| Compound | Space group | Case | Functional | Remark | Result | lab value |
|---|---|---|---|---|---|---|
| the gas-phase dissociative electron attachment e⁻ + Hf(NMe2)4 → Hf(NMe2)3⁻ + NMe2 | - | - | ωB97M-V//ωB97X-D3(BJ) | not checked against measurements | thermodynamic threshold energy at 0 K 4.04 eV | - |
| tetragonal LaRhGe3 | #107 | - | DFT (r2SCAN) | - | lattice constant a 4.438 angstrom; unit cell dimension c 10.081 angstrom | a = 4.419, c = 10.049 Å (body-centred tetragonal, non-centrosymmetric, 300 K, powder XRD) |
| wurtzite GaN alloyed with Ca and Nb at 33.3% and 16.7% of the cation sites, respectively | - | zero pressure, one Ga24Ca16Nb8N48 SQS | r2SCAN+rVV10 | - | effective number of nearest neighbors of N 3.1; mean bond distance of N to its bonded neighbours 1.993 angstrom | - |
| melt-quenched amorphous InGaZnO4 (quench rate 270 K/ps) | - | O atom (bonded to 2 Ga and 2 Zn; 3.41 Å from the defect) at interstitial H (charge +1; as a hydroxyl; nearest metals Ga at 2.5 Å, Zn at 2.5 Å, Ga at 2.7 Å, Ga at 3.4 Å and In at 3.4 Å) | HSE06 on r2SCAN geometries | such values missed their lab check; a learned potential made the glass | ¹⁷O NMR quadrupolar coupling parameter C_Q -1.97 MHz | - |
| aqueous [MoO3(C2H4O2)(H2O)]²⁻ | - | octahedral, singlet, ligand bound by 2 alcohol O; ligand, in any protonation state: ethylene glycol | ωB97M-V/SMD//B3LYP-D4 with 12 explicit outer waters | - | net intrinsic atomic orbital charge of the outer-sphere water molecules -0.55 e | - |
| gas-phase reaction GaMe3 + HF → GaMe2F + CH4 | - | - | ωB97M(2)//PBE0-D3(BJ) | not checked against measurements; the barrier from the reactants' complex may be much higher | HTS − ΣH(separated reactants) at 298 K, one step 17.1 kJ mol⁻¹ | - |
| gaseous Si(OMe)3 | - | name: trimethoxosilicon | ωB97M-V without VV10//ωB97X-D3(BJ) | not checked against measurements | average static electronic dipole polarizability 12.0 Å3 | - |
| ZrO2 (polar orthorhombic Pca2₁) doped with Lu on 18.8% of the cation sublattice and charge-balanced by vacancies on 4.69% of O sites | - | zero pressure, one Zr26Lu6O61 SQS | DFT (r2SCAN) | the polar phase is strongly distorted | mean static dielectric constant at fixed strain 29.1; clamped static relative permittivity along a (long axis) 23.7; εb at fixed strain (static) 26.7; ε33^S (static, polar axis c) 36.8 | - |
| aqueous [AsCl2(OH)] | - | trigonal pyramidal, singlet | B3LYP-D4/C-PCM with no outer waters | - | O–H bond length for the most positively charged H 0.976 angstrom; zero point energy EZP 40.7 kJ mol⁻¹; CN_As 3 | - |
| gas-phase dissociative electron attachment e⁻ + Ta(tBu)Cl4 → TaCl4⁻ + tBu | - | - | ωB97M-V//ωB97X-D3(BJ) | not checked against measurements; a ground state's spin is unsure | thermodynamic threshold energy at 0 K -0.09 eV | - |
| an adlayer of N(CH3)2 on Si-terminated ZrSi2(021) (axes c < a < b) | - | 0.92 nm² cell | rev-vdW-DF2 | the surface itself rearranges; a forced packing, past saturation; may be far too high, as forms that rebuild the surface were set aside | work function at a coverage of 7.6 per nm² 2.96 eV; mean Bader charge per adsorbate at 7.6 per nm² -0.80 e | - |
| aqueous species Bi(HO2)(OH)(H2O)3⁺ | - | roughly square pyramidal, singlet, ligand bound by 1 O, protonated at O; ligand, in any protonation state: peroxide | ωB97M-V/SMD//B3LYP-D4 with no outer waters | - | Wiberg bond index (WBI) for Bi–O(ligand) 0.55; Bi-OH bond order (Wiberg) 0.72; smallest Bi–O(water) Wiberg bond index (WBI) 0.16; largest Bi–water Wiberg bond order 0.26 | - |